Computed values

According to LAK, alunite (KAl₃(SO₄)₂(OH)₆) has a single-crystal elastic constant C33 of 80.5 GPa, a single-crystal elastic constant C44 of 49.0 GPa and a single-crystal elastic constant C66 of 73.0 GPa.

According to LAK, CoP3 (space group Im-3) has a single-crystal elastic constant C33 of 296 GPa, a single-crystal elastic constant C44 of 120 GPa and a single-crystal elastic constant C66 of 120 GPa.

Experiment gives YAl3(BO3)4 (R32) a C33 of 270.9 GPa (295 K, ultrasonic pulse-echo) and a C44 of 74.9 GPa (295 K, ultrasonic pulse-echo). According to LAK, YAB (YAl₃(BO₃)₄) has a single-crystal elastic constant C33 of 280 GPa, a single-crystal elastic constant C44 of 77.4 GPa and a single-crystal elastic constant C66 of 105 GPa.

According to revPBE+D3, scheelite LiLuF₄ has a single-crystal elastic constant C33 of 157 GPa, a single-crystal elastic constant C44 of 37.7 GPa and a single-crystal elastic constant C66 of 22.9 GPa.

Measurements on BaF2 (Fm-3m) find a C44 of 25.7 GPa (C1, single crystal, 300 K). According to HSEsol, frankdicksonite (BaF₂) has a single-crystal elastic constant C33 of 99.5 GPa, a single-crystal elastic constant C44 of 27.8 GPa and a single-crystal elastic constant C66 of 27.8 GPa.

At the DFT (LDA) level, baddeleyite (ZrO₂) shows a single-crystal elastic constant C33 of 244 GPa, a single-crystal elastic constant C44 of 95.6 GPa and a single-crystal elastic constant C66 of 141 GPa.

Experimentally, SiC (F-43m) has a C44 of 256 GPa (cubic). At the DFT (LDA) level, 3C-SiC (space group F-43m) shows a single-crystal elastic constant C33 of 403 GPa, a single-crystal elastic constant C44 of 252 GPa and a single-crystal elastic constant C66 of 252 GPa.

Experimentally, LiNbO3 (R3c) has a C33 of 244 GPa, a C44 of 59.5 GPa (single crystal, constant electric field) and a C66 of 75 GPa (single crystal, from (c11-c12)/2). At the r2SCAN+D4 level, ferroelectric LiNbO3 (space group R3c) shows a single-crystal elastic constant C33 of 245 GPa, a single-crystal elastic constant C44 of 62.4 GPa and a single-crystal elastic constant C66 of 73.8 GPa.

At the revPBE level, C15 NbCr₂ (space group Fd-3m) shows a single-crystal elastic constant C33 of 295 GPa, a single-crystal elastic constant C44 of 69.5 GPa and a single-crystal elastic constant C66 of 69.5 GPa.

In experiments on FeNi3 (Pm-3m), the C44 is 124 GPa (298 K). According to optB88-vdW, L12 FeNi₃ (space group Pm-3m) has a single-crystal elastic constant C33 of 280 GPa, a single-crystal elastic constant C44 of 123 GPa and a single-crystal elastic constant C66 of 123 GPa.

In the lab, Tl (P63/mmc) shows a C33 of 52.8 GPa (hexagonal, single crystal, 298 K, adiabatic), a C44 of 7.2 GPa (α-Tl, hcp) and a C66 of 2.7 GPa (hexagonal, single crystal, 298 K). According to RPBE, hcp Tl has a single-crystal elastic constant C33 of 36.8 GPa, a single-crystal elastic constant C44 of 5.8 GPa and a single-crystal elastic constant C66 of 3.3 GPa.

In experiments on Mn3Sn (P63/mmc), the C33 is 165.3 GPa (hexagonal kagome, antiferromagnetic, single crystal, 300 K, resonant ultrasound spectroscopy), the C44 is 52 GPa (hexagonal kagome, antiferromagnetic, single crystal, 300 K, resonant ultrasound spectroscopy) and the C66 is 50.8 GPa (hexagonal kagome, antiferromagnetic, single crystal, 300 K, resonant ultrasound spectroscopy). According to DFT-PBEsol, Mn₃Sn (space group P6₃/mmc) has a single-crystal elastic constant C33 of 319 GPa, a single-crystal elastic constant C44 of 36.8 GPa and a single-crystal elastic constant C66 of 87.0 GPa.

Experiment gives K (Im-3m) a C44 of 1.88 GPa (single crystal, 298 K, adiabatic). According to DFT-PBE, bcc K has a single-crystal elastic constant C33 of 4.1 GPa, a single-crystal elastic constant C44 of 2.7 GPa and a single-crystal elastic constant C66 of 2.7 GPa.

In experiments on LaB6 (Pm-3m), the C44 is 84 GPa (single crystal, 200 K, ultrasonic). At the DFT-r2SCAN level, LaB₆ (space group Pm-3m) shows a single-crystal elastic constant C33 of 493 GPa, a single-crystal elastic constant C44 of 97.9 GPa and a single-crystal elastic constant C66 of 97.9 GPa.

At the MS2 level, Yb₂Ti₂O₇ (space group Fd-3m) shows a single-crystal elastic constant C33 of 355 GPa, a single-crystal elastic constant C44 of 101 GPa and a single-crystal elastic constant C66 of 101 GPa.

Experimentally, Ca3Cr2Si3O12 (Ia-3d) has a C44 of 84 GPa (uvarovite, garnet, single crystal, 298 K). At the optB88-vdW level, Ca₃Cr₂Si₃O₁₂ garnet shows a single-crystal elastic constant C33 of 292 GPa, a single-crystal elastic constant C44 of 80.1 GPa and a single-crystal elastic constant C66 of 80.1 GPa.